Computed values

Q: What does GW (G0W0@HSE06) give for rhombohedral indium(II) selenide?
A: The computed energy gap is 1.48 eV.
When InSe (R3m) is measured, the band gap is 1.35 eV (at an unstated temperature, from exciton peaks in transmission).

Q: What does PBEsol give for ordered Ba0.5Ca0.5Pb2 in Pnma, orthorhombic ((010) biaxial strain, ε = +1.5%)?
A: The volume is 33.0 Å³ per atom.

Task: estimate the r²SCAN result for strontium cobalt oxide (SrCo2O3) in Cmmm, orthorhombic (shear strain of +1.12% between the [001] and [010] directions).
Answer: mean NN distance 1.982 Å, smallest first-neighbour distance of strontium 2.625 Å and longest Sr–neighbour distance in the first coordination sphere 2.671 Å

Task: estimate the r2SCAN+D3(BJ) result for I2Br in C2, monoclinic (uniaxial strain ∥ [100]: -1%).
Answer: volume 40.3 Å³ per atom

Task: estimate the TM result for LaSiNbO6 in P-31c, trigonal (remark: doubtful).
Answer: hole effective mass mh* harmonically averaged over directions 1.272 m₀

Q: What does LDA give for fluorite-type lead(IV) oxide?
A: The near-Fermi-level density of states (DOS, window half-width ≈ 0.2 eV) is 0.236 states/eV per atom and the average vF is 2.245 10⁵ m/s.

Task: estimate the PBEsol result for BiSbOSe2 in Cmc21, orthorhombic.
Answer: me* 0.27 m₀

Task: estimate the r2SCAN+D3(BJ) result for FeNb2S6 in Cc.
Answer: magnetic moment 0.06 μB per atom

Task: estimate the r²SCAN result for yttrium scandium aluminum nitride (Y2ScAlN4) in Pmmm, orthorhombic (remark: doubtful).
Answer: me* 0.28 m₀

Task: estimate the MGGAC result for C20H17ClN2O4 in P1, triclinic (at 8 gigapascals) (remark: doubtful).
Answer: me* 3.08 m₀

Task: estimate the PBEsol result for Ca5Pt4 in C2/m (+0.75% biaxial strain in the (001) plane) (remark: doubtful: the k-mesh, or the interpolation on it, may be too coarse).
Answer: near-Fermi-level density of states (DOS, window half-width ≈ 0.2 eV) 0.294 states/eV per atom

Task: estimate the r²SCAN result for TiCuAl2 intermetallic in P4/mmm, tetragonal.
Answer: volume 14.4 Å³ per atom

Task: estimate the r2SCAN50 result for Pb3SnSeTe2S in Fmm2, orthorhombic (remark: doubtful: the cells may differ in a second way, such as a distortion that only some of them made, so their differences needn't come from the stated change).
Answer: computed energy gap 2.38 eV

Q: What does HSE06 give for iridium platinum nickel silicide (IrPtNiSi3) in Pmm2, orthorhombic (remark: doubtful: it includes the strain energy of another functional's geometry)?
A: The ΔHf is -0.44 eV/atom.

Task: estimate the LDA result for lead nickel chloride (PbNi2Cl6) in P-31m, trigonal (remark: doubtful: it includes the strain energy of another functional's geometry).
Answer: ΔHf -0.87 eV/atom

Q: What does HSE06+D3 give for cadmium tin oxide (CdSn3O4) in I4mm, tetragonal (at 2 gigapascals)?
A: The computed energy gap is 0.71 eV.

Q: What does r²SCAN give for Y2Ag2Cd3 intermetallic in C2/m, monoclinic?
A: The average first-shell bond length around the Cd site is 2.912 Å.

Task: estimate the r2SCAN+D3(BJ) result for TeAsI in P21/m, monoclinic ((100) biaxial strain, ε = +2.4%).
Answer: volume 33.6 Å³ per atom

Task: estimate the MS2 result for PtNi4 in I4/m (+2.4% biaxial strain in the (001) plane).
Answer: computed energy gap 0.00 eV

Q: What does MVS give for V7Cu in I4/mmm?
A: The near-Fermi-level density of states (DOS, window half-width ≈ 0.2 eV) is 1.075 states/eV per atom.

Task: estimate the r²SCAN result for ytterbium manganese germanide (YbMn2Ge2) in I4/mmm, tetragonal ((001) biaxial strain, ε = -1.6%) (remark: not the ground state; 4f moments left out).
Answer: magnetic moment 1.50 μB per atom

Task: estimate the HSE06 result for Fe3Zn intermetallic in Fm-3m, cubic.
Answer: near-Fermi-level density of states (DOS, window half-width ≈ 0.2 eV) 0.248 states/eV per atom, near-EF spin polarization -8.77 % and highest spin moment of any atom 2.981 μ_B

Task: estimate the optB88-vdW result for Pb4CGe3 in P3m1, trigonal.
Answer: near-Fermi-level density of states (DOS, window half-width ≈ 0.2 eV) 0.376 states/eV per atom

Q: What does r2SCANh give for VSeSN3Cl2 in P-1, triclinic?
A: The computed energy gap is 1.50 eV.